| compound | space group | case | method | remark | top optical phonon [cm⁻¹] | measured |
|---|---|---|---|---|---|---|
| KH | Fm-3m | - | PET-OMAD-S (machine-learned potential) | without LO-TO splitting | 442 | - |
| B2 LuAu | Pm-3m | - | PBEsol | without LO-TO splitting | 91 | - |
| ScInAlN3 | P3m1 | - | SevenNet-0 (machine-learned potential) | without LO-TO splitting | 606 | - |
| TaNbMoC2 | R3m, rhombohedral | - | r2SCAN | without LO-TO splitting | 626 | - |
| rock-salt NaF | Fm-3m | at 1.5 GPa | PBEsol | without LO-TO splitting | 265 | NaF (Fm-3m) at ambient pressure: highest zone-centre phonon = 250.5 cm⁻¹ |
| TiTaNbC3 | I4mm, tetragonal | - | PBEsol | without LO-TO splitting | 700 | - |
| Si-I | - | at 4 gigapascals | PBEsol | without LO-TO splitting | 530 | Si (Fd-3m) at ambient pressure: highest zone-centre phonon = 523 cm⁻¹ (298 K, Raman scattering) |
| TaSiC2 | P-4m2, tetragonal | - | PBEsol | without LO-TO splitting | 725 | - |